Simulation summary

- ordered MoTe0.5S1.5 (Cm), +2% uniaxial strain along [001]: PBE+D3(BJ) cell parameter a 25.83 Å, b lattice parameter 3.219 Å, lattice constant c 5.671 Å, density 5.990 g/cc, average distance from each atom to its closest neighbor 2.456 Å, shortest center-to-vertex distance in the Te coordination polyhedron 2.702 Å
- BaTe3 (barium tritelluride) (P-42_1m): DFT-PBEsol cell parameter a 7.881 Å, lattice constant c 4.245 Å, density 6.553 g/cc, average distance from each atom to its closest neighbor 3.121 Å; vs observed: a = 7.915, c = 4.43 Å
- ordered Zr0.5Hf0.5MoSi2 (Pmm2), at 4 GPa: DFT (r2SCAN) cell parameter a 3.223 Å, b lattice parameter 7.940 Å, lattice constant c 4.958 Å, density 7.510 g/cc, average distance from each atom to its closest neighbor 2.583 Å, average Mo-site bond length (12 nearest neighbors) 2.839 Å
- Ag2 La1 Li1 (P4/mmm), +0.8% uniaxial strain along [110]: DFT-PBEsol cell parameter a 5.204 Å, lattice constant c 3.301 Å, density 6.718 g/cc, average distance from each atom to its closest neighbor 3.081 Å, shortest center-to-vertex distance in the La coordination polyhedron 3.081 Å, first-shell La bond distance (max.) 3.702 Å